cubic Sc<sub>6</sub>In<sub>2</sub>O (Fm-3m) was studied in vdW-DF2, where its volume equals 21 Å³ per atom. LaAg5 (P6/mmm) was studied in PET-OMat-S (machine-learned potential) (remark: without LO-TO splitting), where its highest zone-center phonon frequency equals 190 cm⁻¹. tetragonal MgZrZn (P4/nmm) was studied in PET-MAD-S 1.6 (machine-learned potential) (remark: doubtful: it relaxed to a cell whose proportions differ from the given one's by over 8%), where its lowest optical phonon at the zone centre (negative if imaginary) equals 82.32 cm⁻¹. Within HSE, tetragonal MnAlPb (I4mm) (remark: doubtful: it relaxed to a cell whose proportions differ from the given one's by over 8%) is found to have a density of states within about 0.2 eV of the Fermi level of 0.395 states/eV per atom, a spin polarisation near the Fermi level of -0.54 % and a largest spin moment on one atom of 4.304 μB. Mg2LaZnP3 (P63/mmc) was studied in CAM-B3LYP, where its volume equals 23 Å³ per atom. Within PET-OMat-S (machine-learned potential), Zr2ZnSi2 (C2/c) is found to have a shear modulus (Hill average) of 79.72 GPa, a Young's modulus (Hill average) of 196.9 GPa, a Poisson's ratio (Hill average) of 0.235, a longitudinal speed of sound in a polycrystal of 6.226 km/s, a transverse speed of sound in a polycrystal of 3.664 km/s and an elastic Debye temperature of 470.2 K. Within r²SCAN, cubic CrMn<sub>2</sub>Pd (Fm-3m) is found to have a volume of 16 Å³ per atom. Within r²SCANh, orthorhombic tin(II) sulfide (SnS) (Cmc2<sub>1</sub>) (-4.5% biaxial strain in (001), no Poisson relaxation) is found to have a calculated band gap of 1.1 eV. In experiments on unstrained SnS (Pnma), the band gap is 1.07 eV. tetragonal BeInAlSe<sub>4</sub> (I-4) was studied in GGA-PBEsol (remark: without LO-TO splitting), where its highest zone-center phonon frequency equals 507 cm⁻¹. Na3Ba2CaP2Sb (Amm2) was studied in GGA-PBEsol, where its bulk modulus equals 36 GPa. Within r²SCAN, VWRhPt (Pmmm) (+3% shear strain between [100] and [001]) is found to have a density of states within about 0.2 eV of the Fermi level of 0.519 states/eV per atom, a mean Fermi velocity of 5.957 10⁵ m/s, an energy relative to the unstrained cell of 7.316 meV/atom and a shear stress of 5.477 GPa. PdAu2Zn2 (R-3m) (at 1.5 GPa) was studied in vdW-DF-cx, where its density of states within about 0.2 eV of the Fermi level equals 0.220 states/eV per atom. orthorhombic Zr<sub>2</sub>MgIn (Pmmm) was studied in PET-OMAD-S (machine-learned potential), where its bulk modulus equals 84 GPa. Within DFT-LDA, ZrAuZn (P63/mmc) is found to have a formation energy of -0.6 eV per atom. Within r²SCAN+rVV10, CdSn3O4 (Amm2) is found to have a density of states within about 0.2 eV of the Fermi level of 0.037 states/eV per atom. Within rVV10, monoclinic Y<sub>2</sub>Br<sub>4</sub>ICl (Cm) is found to have a volume of 35 Å³ per atom. Within HSE, triclinic BaCaSeS (P1) is found to have a formation energy of -2.2 eV per atom. Within GGA-PBEsol, hexagonal Ti<sub>4</sub>ZnInN<sub>2</sub> (P-6m2) is found to have a lowest optical phonon at the zone centre (negative if imaginary) of 78.65 cm⁻¹, a resistivity from phonons at 300 K (in the basal plane) of 59.14 μΩ cm, a resistivity from phonons at 300 K (along c) of 121.0 μΩ cm, an electron-phonon coupling constant λ of 0.578 and an electrons' mean free path at 300 K of 4.389 nm. Within GGA-PBEsol, tetragonal NbNiSi<sub>2</sub> (P4/nmm) is found to have a net magnetic moment of 0.0 μB per atom. monoclinic Zn<sub>2</sub>GaAl (C2/m) was studied in HSE, where its lowest optical phonon at the zone centre (negative if imaginary) equals 66.77 cm⁻¹. trigonal ZnCd<sub>2</sub>STe<sub>2</sub> (P3m1) was studied in N12, where its volume equals 29 Å³ per atom. Sc3Zn2In (P4/mmm) was studied in HSE (remark: doubtful: it includes the strain energy of another functional's geometry), where its formation energy equals -0.4 eV per atom. Within SevenNet-0 (machine-learned potential), Cu2PbTe3 (Imm2) (remark: doubtful: it relaxed to a cell whose proportions differ from the given one's by over 8%; without LO-TO splitting) is found to have a highest zone-center phonon frequency of 184 cm⁻¹. Within rev-vdW-DF2, trigonal Li<sub>2</sub>TiN<sub>2</sub> (P-3m1) is found to have a volume of 9 Å³ per atom. Within r²SCAN, trigonal Mg<sub>2</sub>ZrN<sub>2</sub> (P-3m1) (uniaxial ε_[0001] = -3%, ε<sub>⊥</sub> = 0) is found to have a density of states within about 0.2 eV of the Fermi level of 0.222 states/eV per atom, an energy relative to the unstrained cell of 9.295 meV/atom and a uniaxial stress, positive in tension of -7.428 GPa. rocksalt calcium selenide (under uniaxial strain of +1.5% in the [111] direction) was studied in HSE, where its calculated smallest direct gap equals 4.021 eV. Experimentally, unstrained CaSe (NaCl type, Fm-3m) has a smallest direct gap of 4.9 eV (single crystal, 2 K, direct gap at X point). Within MACE-MPA-0 (machine-learned potential), D022 TaPt<sub>3</sub> is found to have a formation energy of -0.7 eV per atom. rhombohedral W<sub>2</sub>Mo<sub>3</sub> (R-3m) was studied in PET-OMat-S (machine-learned potential), where its volume equals 16 Å³ per atom. Within r²SCAN, cubic K<sub>2</sub>CdF<sub>6</sub> (Fm-3m) (constrained to the Rb<sub>2</sub>CdF<sub>6</sub> lattice) (remark: without LO-TO splitting) is found to have a highest zone-center phonon frequency of 472 cm⁻¹. Within MN12-SX, hexagonal CaAuAs (P-6m2) (under uniaxial strain of +3% in the [1-100] direction) is found to have a density of states within about 0.2 eV of the Fermi level of 0.151 states/eV per atom and a mean Fermi velocity of 4.519 10⁵ m/s. Within r²SCAN+D3(BJ), rhombohedral gallium(II) sulfide (GaS) (R-3m) is found to have a lattice constant a of 3.587 Å, a lattice constant c of 23.24 Å, a density of 3.916 g/cm³ and a mean distance to the nearest neighbour of 2.328 Å. In experiments on GaS (R-3m), a = 3.605, c = 23.45 Å (3-layer polytype, powder X-ray diffraction). In experiments on GaS (hexagonal, P63/mmc), the density is 3.75 g/cm³. rhombohedral Ca<sub>2</sub>Pt<sub>3</sub>Sb (R-3m) was studied in MACE-MPA-0 (machine-learned potential), where its shear modulus (Hill average) equals 41.96 GPa, its Young's modulus (Hill average) equals 110.4 GPa, its elastic constant C11 equals 164.0 GPa, its elastic constant C12 equals 56.53 GPa, its elastic constant C13 equals 69.33 GPa and its elastic constant C33 equals 180.6 GPa.